compound & symmetry & system & experimental value & functional & remark & result \\
\hline
fluorite-type platinum dialuminide & No. 225 & [001] axis strained uniaxially by -1.2% & - & r2SCAN meta-GGA & - & mean density of states in a window of roughly ±0.2 eV centred on E$_{F}$ 0.377 states/eV per atom; Fermi-surface average of v$_{F}$ 10.36 10⁵ m/s; strain energy 0.810 meV per atom; σ$_{uniaxial}$ (tensile > 0) -1.231 GPa \\
SrCo$_{2}$Al$_{9}$ intermetallic & No. 191 & - & - & PBEsol+DMFT & - & max. long-lived d moment (PM state) 0.024 μ_B; highest instantaneous on-site magnetic moment of the d electrons 1.284 μ_B; quasiparticle mass renormalization 1.061 \\
akimotoite (MgSiO3) & R-3 & +3% uniaxial strain along [0001] & unstrained MgSiO3 (enstatite, Pbca): thermal conductivity = 4.34 W/(m K) (293 K), thermal conductivity = 4.5 W/(m K) (298 K, average of literature measurements, mostly 20-35 C), thermal conductivity = 4.47 W/(m K) (293 K) & r2SCAN meta-GGA & - & lowest zone-center optical phonon frequency (negative if imaginary) 269.6 1/cm; lattice thermal conductivity at room temperature, averaged over x, y and z 20.85 W/(m·K); phonon thermal conductivity κ$_{ph}$ in the plane normal to c at room temperature 23.68 W/(m·K); c-axis lattice thermal conductivity at room temperature 15.20 W/(m·K); isotopically pure lattice thermal conductivity κ$_{pure}$ at room temperature, averaged over x, y and z 21.20 W/(m·K) \\
C$_{3}$BrN & No. 11 & - & - & r2SCAN+D3(BJ) & - & electron effective mass 1.01 m₀ \\
dialuminum triselenide & No. 9 & - & volume = 24.63 Å³/atom (diffraction) & PBE0 & - & volume 25.4 Å3/atom \\
cesium yttrium zinc selenide CsYZnSe$_{3}$ & No. 63 & - & band gap = 2.29 eV ((001) face, optical) & r2SCAN50 & - & theoretical band gap 5.56 eV \\
cesium zinc antimonide Cs$_{4}$ZnSb$_{2}$ & No. 166 & - & - & DFT (PBEsol) & - & elastic Debye temperature θ$_{D}$ 97.86 K \\
α-KHF2 & I4/mcm & - & highest zone-centre phonon = 1450 cm⁻¹ (infrared absorption between 90 and 293 K) & DFT (PBEsol) & without LO-TO splitting & ω$_{max}$(Γ) 1575 1/cm \\
niobium tantalum carbide NbTa$_{2}$C$_{3}$ & No. 12 & - & - & PET-OMAD-S (machine-learned potential) & - & volume 11.0 Å3/atom \\
Ti4RhCu3 & P4mm & - & - & LAK & doubtful: it includes the strain energy of another functional's geometry & ΔE$_{f}$ -0.23 eV/atom \\
Ni3PdZn4As4 & P-43m & - & - & MACE-MPA-0 (machine-learned potential) & - & Hill shear modulus 24.82 GPa; Young's modulus E in the Hill approximation 69.13 GPa; Γ-point frequency of the computational cell's topmost phonon branch 197.2 1/cm; mixing energy relative to NiZnAs and PdZnAs in the F$\bar{4}$3m structure -4.262 meV per atom; ν$_{H}$ 0.393; v$_{L}$ (polycrystal) 4.401 km s⁻¹ \\
methane & No. 217 & external pressure of 1 GPa & - & PBEsol+D3(BJ) & - & lowest zone-center optical phonon frequency (negative if imaginary) 213.0 1/cm \\
InAl3N2As2 & Cm & - & - & HSE06 hybrid DFT & doubtful: it includes the strain energy of another functional's geometry & ΔE$_{f}$ -0.46 eV/atom \\
La2ZnSi & Pmc21 & - & - & r2SCAN+SOC & - & volume 26.6 Å3/atom \\
palladium aluminum gallium oxide Pd$_{3}$Al$_{2}$GaO$_{6}$ & No. 12 & - & - & MACE-MPA-0 (machine-learned potential) & - & Hill shear modulus 35.06 GPa; Young's modulus E in the Hill approximation 94.55 GPa; Γ-point frequency of the computational cell's topmost phonon branch 539.5 1/cm; mixing energy relative to PdGaO$_{2}$ and PdAlO$_{2}$ in the R$\bar{3}$m structure 15.68 meV per atom; ν$_{H}$ 0.348; v$_{L}$ (polycrystal) 4.754 km s⁻¹ \\
Ba$_{2}$Mn$_{3}$As$_{2}$O$_{2}$ & No. 119 & - & - & r2SCAN meta-GGA & - & mean density of states in a window of roughly ±0.2 eV centred on E$_{F}$ 0.263 states/eV per atom; spin polarization around the Fermi energy -32.54 %; highest spin magnetic moment among all atomic sites 4.149 μ_B \\